First-principles data

When Cu2AuGaSe4 (I-42m) (-1% biaxial strain in the (100) plane) is calculated with LDA (remark: doubtful: the average over energy may be far from the value at the Fermi level itself, and can even change the other way), the electronic DOS in a window of about ±0.2 eV centered on the Fermi energy is 0.608 states/eV per atom.
When orthorhombic Rh$_{2}$Sn$_{3}$Pb (Fmm2) is calculated with GGA-PBEsol (remark: without LO-TO splitting), the highest Γ-point phonon frequency is 220 1/cm.
We ran GGA-PBEsol on orthorhombic Cr$_{6}$FePt$_{5}$ (Immm) (remark: doubtful) and found that its magnetic moment is 0.31 μ_B/atom.
When monoclinic HgBr$_{3}$ (C2) is calculated with r²SCAN (remark: doubtful: it relaxed to a cell whose proportions differ from the given one's by over 8%), the calculated E$_{g}$^dir is 2.277 eV.
We ran B3PW91 on hemusite (Cu$_{6}$SnMoS$_{8}$) (+5.4% shear, axes [110] and [001]) and found that its calculated E$_{g}$^dir is 2.053 eV.
We ran LDA on ZrAgZn6 (P4/mmm) and found that its electronic DOS in a window of about ±0.2 eV centered on the Fermi energy is 0.293 states/eV per atom.
We ran r²SCAN on tetragonal InBi (indium bismuthide) (P4/nmm) (+1% uniaxial strain parallel to [110]) (remark: doubtful: the k-mesh, or the interpolation on it, may be too coarse) and found that its electronic DOS in a window of about ±0.2 eV centered on the Fermi energy is 0.234 states/eV per atom and its Fermi velocity averaged over the Fermi surface is 6.116 10⁵ m/s.
We ran GGA-PBEsol on tetragonal Fe$_{4}$Ni$_{5}$ (I4/mmm) (remark: doubtful: the cell is unstable against strain in DFT) and found that its B$_{0}$ is 211 GPa.
We ran rVV10 on triclinic NiTa$_{2}$F$_{12}$ (P-1) and found that its magnetic moment is 0.13 μ_B/atom.
We ran DD-r²SCANH on monoclinic KCN (potassium cyanide) (Cc) (external pressure of 0.5 GPa) and found that its calculated E$_{g}$^dir is 10.16 eV.
We ran GGA-PBEsol on rhombohedral Ti$_{2}$GaN (R-3m) and found that its heat of formation is -1.30 eV atom⁻¹.
When orthorhombic BaCu$_{2}$O$_{3}$ (Cmmm) is calculated with HSE, the calculated band-gap energy is 0.00 eV.
When Al2InScO6 (Cm) (lattice fixed to that of InGaAl2O6) is calculated with r²SCAN, the calculated E$_{g}$^dir is 3.665 eV.
When monoclinic MgAgAlSe$_{3}$ (Cc) is calculated with rev-vdW-DF2, the calculated band-gap energy is 1.26 eV.
When Mn2CoPt2Ni (P4mm) is calculated with HSE (remark: not the ground state; doubtful: the cell isn't fully relaxed), the heat of formation is -0.58 eV atom⁻¹.
We ran r²SCAN+rVV10 on trigonal Sn$_{2}$ZrS$_{4}$Te$_{2}$ (P-3m1) (-2.25% uniaxial deformation along [11-20], cell otherwise fixed) and found that its electronic DOS in a window of about ±0.2 eV centered on the Fermi energy is 0.267 states/eV per atom, its strain energy E$_{s}$ is 3.916 meV atom⁻¹ and its uniaxial stress (+ tensile, − compressive) is -2.248 GPa.
When AsCl5 (P21/c) is calculated with rVV10, the VRH shear modulus G is 5.86 GPa, the Young's modulus (Voigt–Reuss–Hill average) is 15.18 GPa and the polycrystalline Poisson's ratio ν (Hill average) is 0.295.
When tetragonal FeIr$_{2}$Zn (P4/mmm) is calculated with TPSS, the magnetic moment is 0.00 μ_B/atom.
We ran M06-SX on tetragonal ordered Cs$_{0.25}$K$_{0.25}$Na$_{0.5}$HgP (I4mm) and found that its calculated E$_{g}$^dir is 0.402 eV.
We ran MACE-MPA-0 (machine-learned potential) on hexagonal GdCuSi (P6$_{3}$/mmc) (biaxial ε$_{∥}$ = -1.5%, (10-10) plane) and found that its volume per atom is 18.8 Å^3/atom.
We ran PBEsol+D3 on tetragonal ordered Ba$_{0.25}$Sr$_{0.25}$Ca$_{0.5}$S$_{2}$ (P422) and found that its hole eff. mass (directional harmonic avg.) is 0.467 m_e.
When hexagonal V$_{5}$Ta (P-62m) is calculated with GGA-PBEsol, the electronic DOS in a window of about ±0.2 eV centered on the Fermi energy is 1.577 states/eV per atom.
We ran GGA-PBEsol on BaNa2GeSSe3 (Cmc21) and found that its heat of formation is -1.13 eV atom⁻¹.
We ran GGA-PBEsol on CaMnO3 (Pm-3m) (remark: not the ground state) and found that its magnetic moment is 0.60 μ_B/atom.
When orthorhombic BaTi$_{2}$O$_{5}$ (barium dititanate) (Pnma) (+1.6% uniaxial deformation along [010], cell otherwise fixed) is calculated with HSE, the calculated band-gap energy is 4.43 eV. When BaTi2O5 (C2) is measured, the optical gap is 3.4 eV (roughly, at an unstated temperature, from the optical absorption edge, on a single crystal).
We ran HSE on CuGe4 (P3121) and found that its electronic DOS in a window of about ±0.4 eV centered on the Fermi energy is 0.352 states/eV per atom.
We ran PBEsol+DMFT on trigonal W$_{5}$MoN$_{6}$ (P3m1) and found that its largest persistent d-electron local moment in the paramagnet is 0.145 μ_B, its maximum instantaneous local moment of a d shell is 1.750 μ_B and its quasiparticle mass enhancement 1/Z is 1.022.
When tetragonal FePt$_{4}$Ni$_{4}$ (I4/mmm) is calculated with r²SCAN, the electronic DOS in a window of about ±0.2 eV centered on the Fermi energy is 0.620 states/eV per atom, the spin polarization near E$_{F}$ is -47.87 % and the largest single-site spin moment (m$_{max}$) is 3.287 μ_B.
We ran HSE on RbInAs (C2/m) (remark: doubtful: it includes the strain energy of another functional's geometry) and found that its heat of formation is -0.50 eV atom⁻¹.
When Mg2MnIBr5 (Cm) (spins alternating (110) planes) is calculated with PBEsol0, the magnetic moment is 0.00 μ_B/atom.
We ran AM05 on cubic MoPt$_{3}$ (Pm-3m) (biaxial ε$_{∥}$ = -1.5%, (001) plane) and found that its magnetic moment is 0.00 μ_B/atom.
When KMnVF6 (P312) is calculated with r²SCAN, the volume per atom is 15.9 Å^3/atom.